{"formula": "Cr3Si-type Nb3Sb", "xc": "PET-OMat-S (machine-learned potential)", "volume [Å³/atom]": 18.8, "expt.": "volume = 18.24 Å³/atom (diffraction)"}
{"formula": "trigonal GaAlP2", "sg": "P3m1, No. 156", "xc": "PBEsol", "volume [Å³/atom]": 20.3}
{"formula": "hexagonal La2Br3Cl3", "sg": "P-6, No. 174", "case": "(1,1) superlattice", "xc": "MACE-MPA-0 (machine-learned potential)", "volume [Å³/atom]": 29.5}
{"formula": "Ta", "sg": "Im-3m", "xc": "SCAN", "volume [Å³/atom]": 17.6, "expt.": "volume = 18.06 Å³/atom (diffraction)"}
{"formula": "orthorhombic ZrSnHf2O8", "sg": "Cmmm, No. 65", "case": "(1,1) superlattice", "xc": "SevenNet-l3i5 (machine-learned potential)", "volume [Å³/atom]": 12.9}
{"formula": "trigonal TiSnSe2S2", "sg": "P3m1, No. 156", "case": "(2,2) superlattice", "xc": "SevenNet-l3i5+D3(BJ) (machine-learned potential)", "volume [Å³/atom]": 22.2}
{"formula": "trigonal TiSnS2Te2", "sg": "P3m1, No. 156", "xc": "PBE+D3(BJ)", "volume [Å³/atom]": 24.2}
{"formula": "Mo2SSeTe2", "sg": "P3m1", "xc": "rev-vdW-DF2", "volume [Å³/atom]": 21.9}
{"formula": "PtPdGeSi", "sg": "Pm", "xc": "MACE-MPA-0 (machine-learned potential)", "volume [Å³/atom]": 15.8}
{"formula": "AlInGa4P6", "sg": "P3m1", "case": "1 + 1 superlattice", "xc": "GFN1-xTB (tight binding)", "volume [Å³/atom]": 22.7}
{"formula": "hcp Ru", "sg": "P6_3/mmc, No. 194", "xc": "PET-OMat-S (machine-learned potential)", "volume [Å³/atom]": 13.8, "expt.": "volume = 13.55 Å³/atom (diffraction)"}
{"formula": "rhombohedral ZnHgHf2O6", "sg": "R-3, No. 148", "case": "(2,2) superlattice", "xc": "PBE", "volume [Å³/atom]": 12.5}
{"formula": "trigonal Cd4TeSSe2", "sg": "P3m1, No. 156", "case": "(2,2) superlattice", "xc": "PBEsol", "volume [Å³/atom]": 28.8}
{"formula": "tetragonal Fe2CuNi", "sg": "P4/mmm, No. 123", "xc": "EAM (force field)", "volume [Å³/atom]": 11.6}
{"formula": "monoclinic LiGaSeS", "sg": "P2/m, No. 10", "case": "(1,1) superlattice", "xc": "PBEsol", "volume [Å³/atom]": 17.6}
{"formula": "tetragonal LuSbN2F2", "sg": "P-4m2, No. 115", "xc": "PBE", "volume [Å³/atom]": 12.9}
{"formula": "monoclinic ZrTiSiGe", "sg": "Pm, No. 6", "xc": "PBE", "volume [Å³/atom]": 17.1}
{"formula": "alpha-ZrSi", "xc": "PBEsol", "volume [Å³/atom]": 17.3, "expt.": "volume = 17.41 Å³/atom (diffraction)"}
{"formula": "SrPt2", "sg": "Fd-3m", "xc": "PET-OMat-S (machine-learned potential)", "volume [Å³/atom]": 20.4}
{"formula": "trigonal Cd2SeTe", "sg": "P3m1, No. 156", "xc": "PET-OMat-S (machine-learned potential)", "volume [Å³/atom]": 33.1}
{"formula": "hexagonal MnNiSi", "xc": "PET-OMat-S (machine-learned potential)", "volume [Å³/atom]": 11.5}
{"formula": "trigonal CdZnSSe", "sg": "P3m1, No. 156", "xc": "r²SCAN", "volume [Å³/atom]": 24.1}
{"formula": "hexagonal MoCrAlC", "sg": "P6_3mc, No. 186", "xc": "PET-OMat-S (machine-learned potential)", "volume [Å³/atom]": 12.3}
{"formula": "GaAlAsP", "sg": "Pmm2", "case": "3 + 3 superlattice", "xc": "GFN1-xTB (tight binding)", "volume [Å³/atom]": 22.3}
{"formula": "orthorhombic Al2GaP2As", "sg": "Imm2, No. 44", "xc": "PBE", "volume [Å³/atom]": 21.7}
{"formula": "rhombohedral SnSi", "sg": "R-3m, No. 166", "xc": "PET-OMAD-S (machine-learned potential)", "volume [Å³/atom]": 26.5}
{"formula": "RbLaHfZrO6", "sg": "Amm2", "case": "2 + 2 superlattice", "xc": "SevenNet-0 (machine-learned potential)", "volume [Å³/atom]": 14.6}
{"formula": "trigonal PdNiSeTe", "sg": "P3m1, No. 156", "xc": "PBEsol", "volume [Å³/atom]": 18.3}
{"formula": "anti-Ruddlesden–Popper Ca4As2O", "sg": "I4/mmm", "xc": "MACE-MPA-0+D3(BJ) (machine-learned potential)", "volume [Å³/atom]": 22.4}
{"formula": "hexagonal Zr2MoWN4", "sg": "P-6m2, No. 187", "case": "(2,2) superlattice", "xc": "PBE", "volume [Å³/atom]": 12.9}
{"formula": "chalcopyrite AgAlS2", "xc": "PBEsol", "volume [Å³/atom]": 20.7, "expt.": "volume = 20.80 Å³/atom (diffraction)"}
{"formula": "orthorhombic InAlAsP", "sg": "Pmm2, No. 25", "xc": "PBEsol", "volume [Å³/atom]": 24.0}